tetragonal TiTaO4 in P-421m (-1.5% (001) biaxial strain) was studied in AM05, where its volume equals 11.0 Å³ per atom.
Within MACE-MPA-0 (machine-learned potential), tetragonal Sr2BiNbO6 in P4/mmm is found to have an elastic constant C44 of 29.61 GPa.
T2-phase NaNbO3 (-1% (100) biaxial strain) was studied in PET-OMAD-S+D3(BJ) (machine-learned potential), where its volume equals 11.5 Å³ per atom. Measurements on unstrained NaNbO3 (Pbcm) find a volume of 11.88 Å³/atom (diffraction).
Within PET-OMAD-S (machine-learned potential), tetragonal BaMoS4 in I41/a (remark: without LO-TO splitting) is found to have a highest zone-center phonon frequency of 495 cm⁻¹.
matlockite PbFCl was studied in GLLB-SC, where its computed smallest direct gap equals 5.944 eV. In the lab, it shows a band gap of 5.2 eV (single crystal, reflection spectroscopy).
Within PBEsol, cubic Th in Fm-3m (starting from the I4/mmm structure) is found to have a density of states within about 0.2 eV of the Fermi level of 1.282 states/eV per atom and a mean Fermi velocity of 6.793 10⁵ m/s.
tetragonal ordered Ba0.5Ca0.5TiO3 in P4/mmm was studied in rigid-ion Morse (force field) (remark: without LO-TO splitting), where its highest zone-center phonon frequency equals 759 cm⁻¹.
Within rev-vdW-DF2, monoclinic Tl2SnTe3 in C2/m (+1.2% (001) biaxial strain) is found to have a lattice constant a of 24.65 Å, a lattice constant b of 4.416 Å, a lattice constant c of 7.967 Å, a density of 6.983 g/cm³, a mean distance to the nearest neighbour of 3.000 Å and a shortest distance from Te to its first shell of neighbours of 2.761 Å. Experiment gives unstrained Tl2SnTe3 (orthorhombic, Pnma) a density of 7.53 g/cm³ (directly measured).
B20 FeSi (+1.6% (001) biaxial strain) was studied in LDA, where its energy relative to the unstrained cell equals 7.115 meV/atom and its mean in-plane stress, positive in tension equals 7.134 GPa.
monoclinic ordered ZnSnP1.5As0.5 in C2 was studied in PBE, where its mean electron effective mass equals 0.04 electron masses.
rhombohedral ordered ScIn0.5Ga0.5O3 in R3 (+1% (0001) biaxial strain) was studied in PBE, where its energy relative to the unstrained cell equals 2.328 meV/atom and its mean in-plane stress, positive in tension equals 3.307 GPa.
rhombohedral ScAlO3 in R3c was studied in PBE, where its formation energy equals -3.29 eV per atom.
monoclinic Y2HfTiO7 in Cm (-1% (010) biaxial strain) was studied in LDA+U, where its mean electron effective mass equals 2.41 electron masses.
Hg4S3Se in C2/m was studied in r2SCAN, where its mean distance from the Hg site to its 6 nearest neighbours equals 2.796 Å.
tetragonal Ga2NAs in P-4m2 was studied in r2SCAN, where its formation energy equals -0.22 eV per atom.
tetragonal Ba2RuNbO6 in P4/mmm (+0.8% (110) biaxial strain) was studied in MACE-MPA-0 (machine-learned potential), where its volume equals 14.2 Å³ per atom.
Within MACE-MPA-0 (machine-learned potential), orthorhombic ZrSi3O8 in C222 is found to have a formation energy of -2.79 eV per atom.
Within PBEsol0, tetragonal Cu2HgCl4 in I-42m is found to have a computed smallest direct gap of 1.572 eV.
Within r²SCAN+rVV10, orthorhombic TlBiMo2O6 in Pmm2 (under biaxial strain of +3% in the (100) plane, other dimensions fixed) is found to have a mean distance to the nearest neighbour of 2.132 Å, a shortest distance from O to its first shell of neighbours of 1.946 Å and a longest distance from O to its first shell of neighbours of 2.239 Å.
Hf3Zr2N5 in C2/m (-3% uniaxial strain along [100], other dimensions held) was studied in PET-MAD-S 1.6 (machine-learned potential), where its energy relative to the unstrained cell equals 12.35 meV/atom and its uniaxial stress, positive in tension equals -11.37 GPa.
Within LDA, trigonal ordered Mg0.5Zn0.5O in P3m1 is found to have a static dielectric constant of 7.2.
Within r2SCAN, rutile TiO2 in P42/mnm (-0.75% biaxial strain in the (001) plane) is found to have a hole mass (harmonic mean over directions) of 2.203 m_e, an energy relative to the unstrained cell of 1.424 meV/atom and a mean in-plane stress, positive in tension of -2.961 GPa. As measured, unstrained TiO2 (anatase, I41/amd) has a hole mass of 0.8 m_e.
monoclinic GeSiN2O in Cc (under biaxial strain of +3% in the (010) plane, other dimensions fixed) was studied in PBEsol, where its hole mass (harmonic mean over directions) equals 2.886 m_e and its mean in-plane stress, positive in tension equals 8.534 GPa.
Within r2SCAN, zinc-blende ZnS in F-43m is found to have a density of 4.140 g/cm³, a mean distance to the nearest neighbour of 2.333 Å, a lattice constant a of 5.387 Å and a mean distance from the S site to its 4 nearest neighbours of 2.333 Å. Experimentally, it has a density of 4.09 g/cm³ (β, 300 K) and a = 5.41 Å (cubic (c-ZnS)).
A 2D form of ordered HfS1.5Se0.5 (uniaxial strain of +0.75% in the sheet plane, transverse to the shortest primitive vector) was studied in PBE (remark: without LO-TO splitting), where its highest zone-center phonon frequency equals 310 cm⁻¹.
Within PBEsol, In5AlN6 in P31m is found to have a volume of 14.5 Å³ per atom.
Within PBE, tetragonal LiMg6AlO8 in P4/mmm is found to have a density of 3.437 g/cm³, a mean distance to the nearest neighbour of 2.024 Å, a lattice constant a of 4.188 Å, a lattice constant c of 8.479 Å and a mean distance from the Al site to its 6 nearest neighbours of 2.010 Å.
anatase-type ZrO2 in I41/amd was studied in LDA, where its lowest optical phonon at the zone centre (negative if imaginary) equals 98.38 cm⁻¹.
Within PBE, cubic Co2ReGa in Fm-3m is found to have a density of states within about 0.2 eV of the Fermi level of 0.965 states/eV per atom, a mean Fermi velocity of 1.805 10⁵ m/s, a spin polarisation near the Fermi level of -5.66 % and a largest spin moment on one atom of 1.210 μB.
Within PET-MAD-S 1.6 (machine-learned potential), hexagonal Ta2NbC3 in P-6m2 (uniaxially strained by -1% along [0001]) is found to have a volume of 12.9 Å³ per atom.
wurtzite CdTe in P63mc was studied in LDA, where its lattice constant a equals 4.534 Å, its lattice constant c equals 7.444 Å, its density equals 6.014 g/cm³ and its mean distance to the nearest neighbour equals 2.781 Å. In experiments on it, a = 4.58, c = 7.5 Å (wurtzite) and the density is 5.9 g/cm³ (wurtzite, 300 K).
orthorhombic ZrSi2O6 in C222 (+2.4% (001) biaxial strain) was studied in HSE06@PBE, where its computed band gap equals 6.74 eV.